Computed values

With PET-MAD-S 1.6 (machine-learned potential), we obtain for hexagonal Bi2CoHf3Zr3 (space group P-62m) a cell volume per atom of 22 Å3/atom.
Calculations on hexagonal hafnium(III) nitride (HfN) (space group P-62m) (biaxially strained by -1.5% in the (0001) plane) with SevenNet-l3i5 (machine-learned potential) yield a cell volume per atom of 13 Å3/atom. When unstrained HfN (Fm-3m) is measured, the volume is 11.53 Å³/atom (diffraction).
With DFT (r2SCAN), we obtain for orthorhombic Co3SnY3 (space group Cmcm) a cell volume per atom of 20 Å3/atom.
With PET-MAD-S 1.6 (machine-learned potential), we obtain for monoclinic GeSSc6Te4 (space group C2/m) a cell volume per atom of 23 Å3/atom.
With rVV10, we obtain for tetragonal BiTeU (space group P4/nmm) (biaxially strained by +2% in the (001) plane) a cell volume per atom of 32 Å3/atom.
With DFT (LDA), we obtain for AgBC4N4 (space group P-43m) (+1.6% biaxial strain in the (001) plane) a cell volume per atom of 18 Å3/atom.
With DFT (r2SCAN), we obtain for FeB4 (space group Pnnm) (+2% uniaxial strain along [010]) a cell volume per atom of 7 Å3/atom. In the lab, unstrained FeB4 (Pnnm) shows a volume of 7.28 Å³/atom (diffraction).
With hybrid DFT (HSE06), we obtain for trigonal CdSeTe2Zn2 (space group P3m1) (uniaxial [11-20] strain of +1.5%) a cell volume per atom of 29 Å3/atom.
Calculations on trigonal AlAsSSi (space group P3m1) with r2SCAN+D3(BJ) yield a cell volume per atom of 22 Å3/atom.
With r2SCAN+SOC, we obtain for monoclinic Cu3Se2Tl (space group C2/m) a cell volume per atom of 20 Å3/atom.
With MS-PBEl, we obtain for hcp Ru (space group P63/mmc) (+1.6% biaxial strain in the (0001) plane) a cell volume per atom of 14 Å3/atom. Experiment gives unstrained Ru (P63/mmc) a volume of 13.55 Å³/atom (diffraction).
With PET-MAD-S 1.6+D3(BJ) (machine-learned potential), we obtain for tetragonal gallium sesquitelluride (Ga2Te3) (space group I41md) a cell volume per atom of 34 Å3/atom.
Calculations on orthorhombic zinc(II) chloride (ZnCl2) (space group Pnnm) with PBEsol+D3 yield a cell volume per atom of 20 Å3/atom. When ZnCl2 (P21/c) is measured, the volume is 25.33 Å³/atom (diffraction).
With DFT (PBEsol), we obtain for monoclinic AlFeLa2O6 (space group C2/m) a cell volume per atom of 11 Å3/atom.
With r2SCAN+D3(BJ), we obtain for C10H6Br2AgI4N2 (space group P-1) (at 3 GPa) a cell volume per atom of 16 Å3/atom.
With DFT (PBEsol), we obtain for rhombohedral Al3AsB4N6 (space group R3m) (biaxially strained by -0.8% in the (0001) plane) a cell volume per atom of 9 Å3/atom.
With HSE06+D3, we obtain for C7H6As2 (space group P21) a cell volume per atom of 13 Å3/atom.
Calculations on 2H-niobium(IV) selenide (space group P63/mmc) with HSE06+D3(BJ) (remark: doubtful: a label or description may not fit the structure that was computed) yield a cell volume per atom of 21 Å3/atom. As measured, it has a volume of 21.44 Å³/atom (diffraction).
Calculations on HfReIr2Co2Al2 (space group P-4m2) with DFT (PBEsol) yield a cell volume per atom of 14 Å3/atom.
With GFN1-xTB (tight binding), we obtain for PdCu8 (space group I4/mmm) (+1.2% uniaxial strain along [001]) a cell volume per atom of 14 Å3/atom.
Calculations on rhombohedral Al2C5CrMo2 (space group R3m) with SevenNet-0 (machine-learned potential) yield a cell volume per atom of 10 Å3/atom.
With DFT (PBEsol), we obtain for monoclinic Au2Pd6Re (space group C2/m) (biaxially strained by -0.5% in the (010) plane) a cell volume per atom of 15 Å3/atom.
With LAK, we obtain for hexagonal Pd15Pt (space group P-6m2) a cell volume per atom of 16 Å3/atom.
Calculations on monoclinic C4Se6 (space group P21/c) (under an applied pressure of 1 GPa) with SevenNet-0+D3(BJ) (machine-learned potential) yield a cell volume per atom of 19 Å3/atom.
Calculations on tetragonal Ba2Cu2F2PSb (space group P4mm) with DFT (r2SCAN) yield a cell volume per atom of 21 Å3/atom.
With BEEF-vdW, we obtain for trigonal Ge2Pb2TiV3 (space group P3m1) (remark: doubtful) a cell volume per atom of 19 Å3/atom.
With DFT (PBEsol), we obtain for tetragonal Ag3Ga2Se6Tl (space group I-4) a cell volume per atom of 26 Å3/atom.
Calculations on cubic Cr3Ge (space group Fm-3m) with PET-OMat-S (machine-learned potential) yield a cell volume per atom of 13 Å3/atom.
Calculations on rhombohedral Al4NiRh2 (space group R-3m) (biaxially strained by -1.5% in the (0001) plane) with DFT (r2SCAN) yield a cell volume per atom of 14 Å3/atom.
With r2SCAN+rVV10, we obtain for monoclinic PtS8Sn2Ta (space group P2/m) a cell volume per atom of 21 Å3/atom.
With DFT (r2SCAN), we obtain for orthorhombic NaSbTe2 (space group Fdd2) a cell volume per atom of 33 Å3/atom.
Calculations on cubic FRb3S (space group Pm-3m) with WC yield a cell volume per atom of 29 Å3/atom.